Computed values

When the (110) surface plane of orthorhombic Pd3Cs2S4 (space group Fmmm) (slab thickness = 8.1 Å) is calculated with HISS (remark: doubtful: it includes the strain energy of another functional's geometry), the surface energy per unit area is 0.96 J/m2. When monoclinic PtVSe3Te (space group Pm) is calculated with TM, the electronic density of states near the Fermi level (within about 0.2 eV) is 0.163 states/eV per atom, the spin polarization near the Fermi level is 22.10 % and the maximum local spin moment is 1.182 μB. When cubic AlLu3N (space group Pm-3m) is calculated with PBEsol, the volume is 19.2 Å^3/atom. When a neutral titanium vacancy (VTi) in trigonal Nb2TiZrN4 (space group P3m1) (32 atoms/cell) is calculated with r2SCAN, the mean outward NN displacement Δr around the defect is 0.097 angstrom and the greatest distance moved by any host atom is 0.105 angstrom. When triclinic K2SeSO8 (space group P1) is calculated with HSE06 (remark: doubtful: it relaxed to a cell whose proportions differ from the given one's by over 8%), the average electron effective mass is 1.68 m0. When the (0001) surface plane of rhombohedral Co2Se3 (space group R-3c) (slab thickness = 7.7 Å) is calculated with MS-PBEl, the E_vac − EF is 5.24 eV. When cubic MgO2 is calculated with PBEsol, the a-axis lattice constant is 4.836 angstrom. Measurements on MgO2 (Pa-3) find a = 4.839 Å (nanostructure, powder XRD matched to a JCPDF card). We ran r2SCAN+D3(BJ)-ATM on a neutral zirconium vacancy (VZr) in monoclinic ZrHfS4 (space group C2/c) (36 atoms/cell) (remark: doubtful: the moment doesn't fit the electron count, so bands are partly filled on this k-mesh) and found that its total magnetic moment per cell is 1.006 μB and its maximum local spin moment is 0.317 μB.